Computed values

1. Ge3SiO8 (P2/m, monoclinic), neutral germanium monovacancy (V_Ge) (site 2 of 2), 48-atom supercell: r²SCAN mean outward shift of the defect site's first shell of neighbours 0.055 Å, largest shift of a host atom 0.096 Å
2. TaV2MoO6 (R3, rhombohedral): r²SCAN magnetic moment 0.3 μB per atom
3. Fe3Co3NiPd2(10-10) slab (P31m, trigonal), film thickness 15.4 Å: PET-OMat-S (machine-learned potential) surface energy 1.9 J/m²
4. In2GaSb3Te9, sheet: LDA (remark: doubtful) ionization energy 5.2 eV
5. TiNi2Al (Fm-3m, cubic), neutral nickel monovacancy (V_Ni), 32-atom supercell, referenced to the pure elements: MACE-MPA-0 (machine-learned potential) formation energy 1.2 eV
6. WSSe (Pm, monoclinic), sheet, 3-layer slab: PBE+D3(BJ) (remark: doubtful) electron affinity 3.3 eV
7. BeSiCTe (R3m): LDA (remark: doubtful: it includes the strain energy of another functional's geometry) formation energy 0.6 eV per atom
8. RbKCu2O4 (Amm2, orthorhombic): MACE-MPA-0+D3(BJ) (machine-learned potential) (remark: doubtful: it relaxed to a cell whose proportions differ from the given one's by over 8%; without LO-TO splitting) highest zone-center phonon 677 cm⁻¹
9. AlInP2 (P-4m2, tetragonal): SevenNet-0 (machine-learned potential) elastic Debye temperature 340.7 K
10. HfSiC2 (P63mc), (11-20) surface, 6.7 Å film: PBEsol calculated band gap 1.0 eV
11. AlCu(100) slab (C2/m, monoclinic), film thickness 8.6 Å: PBE work function 4.4 eV
12. Sc2Al, (11-20) film, ~7 Å thick, outermost Sc replaced by Ca: PBE mean distance to the nearest neighbour 2.902 Å, height between the outermost atoms 6.060 Å, distance from a replaced site to the nearest atom of the rest of the film 3.029 Å
13. SnGeSi2O8 (P1, triclinic): rigid-ion Morse (force field) bulk modulus 3 GPa
14. Mo3Ni(111) slab (Pm-3m, cubic), film thickness 4.4 Å: PBEsol density of states within about 0.2 eV of the Fermi level 1.107 states/eV per atom
15. InBP2 (P3m1, trigonal), neutral indium-on-boron antisite defect (In_B), 36-atom supercell, referenced to the pure elements: PET-OMat-S (machine-learned potential) formation energy -0.7 eV
16. Hg4CdSeTe4 (R3m), (11-20) surface, 6.8 Å film: PBEsol ionization energy 5.0 eV
17. LaOs2Si2 (I4/mmm), (100) surface, 8.4 Å film: r²SCAN mean distance to the nearest neighbour 2.523 Å, distance between the film's outermost nuclei 6.625 Å, shortest distance between two atoms 2.358 Å
18. In2GaAl3P6 (Cm, monoclinic): GFN1-xTB (tight binding) longitudinal speed of sound in a polycrystal 5.776 km/s, transverse speed of sound in a polycrystal 3.106 km/s, elastic Debye temperature 362.9 K
19. LiGaS2 (Pna21), (010) surface, 7.9 Å film: PBE0@PBE calculated smallest direct gap 4.789 eV; vs experimental value: LiGaS2 (Pna21): optical gap 4.02 eV (at 80 K, from a Tauc plot of absorption, on a single crystal)
20. Zr2CN (P4/mmm), neutral N interstitial, 32-atom cell, from the pure elements: PET-OMAD-S (machine-learned potential) formation energy 2.7 eV
21. MnAuZn2(110) slab (P4/mmm, tetragonal), film thickness 5.9 Å: LDA work function 4.6 eV
22. InAlPAs (Pmm2, orthorhombic), tellurium at the phosphorus position (Te_P), sublattice concentration 1/8: PBEsol lattice constant a 4.086 Å, lattice constant b 4.099 Å, lattice constant c 5.856 Å, mean distance from the doped site to its 4 nearest neighbours 2.784 Å, change in volume per atom 2.239 %
23. Li2ZnSi3(11-20) slab (P3m1, trigonal), film thickness 4.1 Å: PBE ionization energy 3.7 eV
24. In2Ga3N5 (R3m, rhombohedral), neutral lithium interstitial (Li_i), 30-atom supercell: PBEsol largest shift of a host atom 0.125 Å